First-principles data

Compound; Symmetry; experimental value; Method; Volume [Å³/atom]
EuCrO4(OH); P2_1/c; -; r²SCAN; 12.5
BaPd5Si3; Cmcm; -; r²SCAN; 17.8
HoBiCd2O6; R3; -; r²SCAN; 13.8
MgAg3; P6_3/mmc; MgAg3 (Pm-3m): volume 17.34 Å³/atom (diffraction); r²SCAN; 17.4
Ba4SrMo3O12; Immm; -; r2SCAN+U; 14.7
scheelite-type LiBiMo2O8; I-4; -; r²SCAN; 12.8
Y3Ga3Al2O12 garnet; -; -; r²SCAN; 11.2
C4H6I2S3; P2_1/c; -; r2SCAN+rVV10; 16.1